CuGeF$_4$ in C2/c, No. 15, pressure: 3 GPa
functional: GGA-PBEsol
largest atomic spin magnetic moment: 0.640 Bohr magnetons

NbVBr$_6$ in P$\bar{3}$1m, No. 162, using the NbVI$_6$ cell parameters
functional: rev-vdW-DF2
largest atomic spin magnetic moment: 2.152 Bohr magnetons

C$_{10}$H$_{10}$FeN$_4$O$_{10}$ in P$\bar{1}$, No. 2, pressure: 1.5 GPa
functional: r²SCAN
largest atomic spin magnetic moment: 3.559 Bohr magnetons

Cs2KMoBrCl5 in I4mm, #107
functional: BLYP
largest atomic spin magnetic moment: 2.475 Bohr magnetons

BaFe$_2$P$_4$O$_{14}$ in C2/c, No. 15
functional: r²SCAN
remark: not the ground state
largest atomic spin magnetic moment: 4.231 Bohr magnetons

SrMnCl4 in P2/m, spins up-up-down
functional: WC
largest atomic spin magnetic moment: 4.383 Bohr magnetons
ΔE vs. the calculation with initially parallel spins: -0.442 meV per Mn atom

MnBeZn$_2$S$_4$ in I$\bar{4}$2m, No. 121
functional: HSE
largest atomic spin magnetic moment: 4.456 Bohr magnetons
median photon energy hν for optical transitions: 8.064 eV

ZrCr2MnO8 in Cm
functional: r²SCAN
largest atomic spin magnetic moment: 2.524 Bohr magnetons

CrSBr in C2/m, No. 12
functional: DFT-LDA
largest atomic spin magnetic moment: 3.277 Bohr magnetons
measured: CrSBr (orthorhombic FeOCl-type, Pmmn): ordered moment = 3.09 μB (for Cr, 1.8 K, neutron powder diffraction)

CoC$_4$N$_2$H$_4$F$_2$ in Cmmm, No. 65
functional: SOGGA11
remark: not the ground state
largest atomic spin magnetic moment: 2.710 Bohr magnetons

CrLi2O4Rb in I-42m, collinear AFM, moments changing sign from one (110) plane to the next
functional: HSE
largest atomic spin magnetic moment: 0.975 Bohr magnetons

MoO5P in C2/c, at 8 gigapascals
functional: r²SCAN
largest atomic spin magnetic moment: 0.940 Bohr magnetons

CrGaBr$_2$F in P4/mmm, No. 123, ferromagnetic (110) sheets with alternating magnetization
functional: TASK
largest atomic spin magnetic moment: 3.795 Bohr magnetons

KGdTe$_2$ in R$\bar{3}$m, No. 166, +1.5% uniaxial deformation along [1$\bar{1}$00], cell otherwise fixed
functional: r²SCAN
largest atomic spin magnetic moment: 6.783 Bohr magnetons

Cu2FeSiS4 in Pmn21, spins parallel
functional: PBEsol+U
largest atomic spin magnetic moment: 3.308 Bohr magnetons
measured: Cu2FeSiS4 (Pmn21): ordered moment = 2.9 μB (for Fe, 2 K, neutron powder diffraction)

LiFeBr$_2$I$_2$ in C2, No. 5
functional: HSE
largest atomic spin magnetic moment: 3.962 Bohr magnetons